crystal	symmetry	system	observed	theory	remark	result
TlRbBi2S4	C2	-	-	HSE06 hybrid DFT	-	calculated Eg^dir 1.738 eV
SrAg2PbS4	I-42m	+0.75% uniaxial strain along [100]	-	DFT (PBEsol)	-	mean atomic volume 23 Å3/atom
magnesium zinc copper oxide Mg2ZnCu2O5	Imm2	on the lattice of Mg2ZnCd2O5	-	HISS	-	largest atomic spin magnetic moment 0.829 Bohr magnetons
wurtzite ZnO	P63mc	-	thermal conductivity 60 W/(m K) (300 K), thermal conductivity 60 W/(m K) (wurtzite, in the basal plane), thermal conductivity 54 W/(m K) (single crystal, along c, 300 K)	r2SCAN meta-GGA	-	lattice thermal conductivity (κxx + κyy + κzz)/3 at 300 K 49.59 W/m-K; κph(300 K) perpendicular to the c axis 47.90 W/m-K; c-axis component of the lattice thermal conductivity tensor at 300 K 52.97 W/m-K; directionally averaged lattice thermal conductivity at 300 K without isotope scattering 55.05 W/m-K
Pb4HgS2Se3	R3m	-	-	PET-OMAD-S (machine-learned potential)	-	mean atomic volume 34 Å3/atom
zircon-type LuVO4	I41/amd	+1.2% uniaxial strain along [001]	unstrained LuVO4 (I41/amd): highest zone-centre phonon 899 cm⁻¹ (Raman)	r2SCAN meta-GGA	without LO-TO splitting	top zone-centre optical mode 919 cm⁻¹
sodium silver aluminum sulfide NaAgAl2S4	I-4	+2% biaxial strain in the (001) plane, other dimensions held	-	HISS	-	calculated Eg^dir 4.308 eV; strain energy per atom 6.784 meV per atom; mean in-plane stress (negative in compression) 2.369 GPa
tantalum titanium molybdenum phosphide TaTi2MoP4	Pmm2	-	-	DFT (PBEsol)	-	magnetic moment per atom 0.1 μB/atom
L12 Pt3Sn	Pm-3m	-	formation enthalpy -200 kJ/mol (give or take 0.022, at 298 K, by direct calorimetry)	WC	-	ΔEf -0.4 eV/atom
Ti2Sn3S4Se6	P3m1	-	-	HSE03	-	calculated Eg^dir 0.343 eV
Ti3WAl2 intermetallic	P4/mmm	-	-	HSE06 hybrid DFT	-	calculated VBM–CBM gap 0.0 eV
La2Ru2GeSi	P4mm	at 2 GPa	-	r2SCAN meta-GGA	-	unit cell dimension a 4.271 Å; cell length c 7.004 Å; crystal density 7.548 g/cm³; average nearest-neighbor distance 2.653 Å; minimum first-shell coordination distance d_min of Ge 2.504 Å; longest Ge–neighbour distance in the first coordination sphere 2.504 Å
ordered Rb0.5K1.5Po	P-4m2	-	-	r2SCAN meta-GGA	-	crystal density 3.401 g/cm³; average nearest-neighbor distance 3.654 Å; unit cell dimension a 5.985 Å; cell length c 8.462 Å; mean separation ⟨d⟩ between potassium and its 4 closest neighbors 3.654 Å; mean separation ⟨d⟩ between rubidium and its 4 closest neighbors 3.697 Å
lead arsenide Pb3As4	P-43m	-	-	AM05	-	N(E) within ~0.2 eV of EF 0.128 states/eV per atom
FeCo3Cu2	P2/m	-	-	r2SCAN meta-GGA	-	calculated VBM–CBM gap 0.0 eV
scandium silver hafnium sulfide ScAgHfS4	Imma	-	-	r2SCAN meta-GGA	-	ΔEf -1.6 eV/atom
TiNbWAl intermetallic	I4/mmm	-	-	DFT (PBEsol)	-	ΔEf -0.2 eV/atom
aluminum rhodium hydride AlRhH6	R-3m	-	-	HSE06 hybrid DFT	doubtful: it includes the strain energy of another functional's geometry	ΔEf 0.2 eV/atom
NaAgMgSnS4	I-4	-	-	BLYP	-	mean atomic volume 27 Å3/atom
Rb3BiF6	R3	-	-	r2SCAN meta-GGA	-	unit cell dimension a 6.829 Å; cell length c 16.31 Å; crystal density 4.381 g/cm³; average nearest-neighbor distance 2.417 Å; mean separation ⟨d⟩ between rubidium and its 6 closest neighbors 2.816 Å
zinc-blende MgSe	F-43m	+1.5% biaxial strain in the (111) plane	-	DFT (PBEsol)	without LO-TO splitting	top zone-centre optical mode 264 cm⁻¹
GePbCSn	P-4m2	-	-	r2SCAN meta-GGA	-	mean atomic volume 23 Å3/atom
ordered Mg0.2Cd0.8S	I-4m2	-	-	HSE06 hybrid DFT	-	calculated VBM–CBM gap 2.5 eV
tungsten arsenide WAs	P4/nmm	-	-	DFT (PBEsol)	-	N(E) within ~0.2 eV of EF 0.450 states/eV per atom; avg. Fermi velocity vF 6.090 10⁵ m/s; VRH shear modulus G 111.1 GPa; polycrystalline Young's modulus (Hill) 282.1 GPa; c11 381.5 GPa; c12 166.4 GPa